Calculated properties

DFT (r2SCAN) run on Mn2Ir [Cmmm], (100) surface plane finished: electron work function = 4.55 eV
Meep, on r2SCAN with the gap of HSE06 run on silver gallium ditelluride [I-42d] finished: metalens zone efficiency at 365 nm = 12.2 %
r2SCAN0 run on Y4Zr3O12 [P-1] finished: atomic volume = 13.1 A^3/atom
DFT (r2SCAN) run on K2ZnSi2O6 [C2221] finished: static dielectric constant ε0 = 7.4
DFT (r2SCAN) run on CsBiO2 [C2/c] finished: E_f = -1.45 eV per atom
rev-vdW-DF2 run on imiterite (Ag2HgS2) [P21/c] finished: atomic volume = 20.6 A^3/atom [experiment: volume = 20.34 Å³/atom (diffraction)]
DFT (r2SCAN) run on ThSn2O6 [C2/m] finished: B0 = 148 GPa
derived from AMSET without the carriers' screening of phonons (r2SCAN's bands fitted to HSE06's, with spin-orbit coupling), and from the phonons' Boltzmann equation (r2SCAN) run on Mg2CdO3 [P-3m1] finished: peak n-type ZT at 900 K with the lattice thermal conductivity scaled from 300 K = 0.053
DFT (r2SCAN) run on sodalite-type Mg4P6N12S finished: total magnetic moment per atom = 0.00 μB per atom
r2SCAN+U run on Mn3(SeO3)4 [P21/c] finished: atomic volume = 12.7 A^3/atom
r2SCAN+rVV10 run on zinc carbodiimide [R-3m] finished: mass density = 4.18 g/cc, energy above the lowest-energy combination of other phases = 29 meV/atom, cohesive energy of the solid = 4.88 eV per atom
Boltzmann equation in the hybrid HSE06 run on strontium dioxide [Immm] finished: κC/(κP + κC) at 300 K (phonon BTE, HSE06) = 3.87 %, ratio of the largest to the smallest principal lattice thermal conductivity at 300 K calculated with the HSE06 hybrid functional = 1.59, smallest eigenvalue of the HSE06 κl tensor at 300 K = 4.17 W/m·K, mean relative phonon linewidth at 300 K (HSE06) = 6.9 %, orientationally averaged κph at T = 300 K from the BTE with HSE06 force constants = 5.26 W/m·K
DFT (r2SCAN) run on perovskite calcium manganese oxide [Pnma] finished: calculated bandgap energy = 1.38 eV [experiment: optical gap = 1.55 eV (at room temperature, from the onset of optical conductivity)]
r2SCAN, with independent particles run on HfS5 [Cmcm] finished: k (film, λ = 365 nm) = 1.48, 365 nm refractive index (RI) of the film = 2.11
DFT (r2SCAN) run on Mg2SnSiAs4 [I-4] finished: atomic volume = 25.5 A^3/atom
DFT-PBEsol run on Tb2Co3Ge5 [Ibam] (remark: 4f moments left out; the magnetic order is undecided) finished: total magnetic moment per atom = 0.05 μB per atom
DFT (r2SCAN) run on FeCo4Ga [C2/m], (101) surface finished: E_surf = 2.20 J m-2
DFT-PBEsol run on LiLa3Se4 [Pm-3m], wavelength: 633, thickness: 10 finished: a* − b* = -0.8
r2SCAN+U run on Sr5Cr5O14 [R-3m] (remark: the crystal is unstable) finished: energy liberated by reaction with solid H2O = 2.64 eV per molecule
phonons alone in r2SCAN, at 300 K run on TiNbB2 [Amm2] finished: r2SCAN electron mean free path at 300 K = 8.8 nm
hybrid DFT (HSE06) run on BiGaTeO6 [P312] finished: calculated smallest direct band-gap energy Eg,dir = 3.74 eV, bandgap calculated with spin–orbit coupling (SOC) = 2.98 eV [experiment: band gap = 3.49 eV (298 K, UV-vis diffuse reflectance)]
r2SCAN+rVV10 run on CuSi2P3 [Cc] finished: mass density = 3.32 g/cc, energy above the lowest-energy combination of other phases = -103 meV/atom, cohesive energy of the solid = 4.34 eV per atom
DFT (r2SCAN) run on zinc blende calcium monoselenide finished: shear modulus = 6 GPa, modulus of elasticity = 17 GPa
DFT (r2SCAN) run on PrRh2P [Cmcm] finished: E_f = -1.12 eV per atom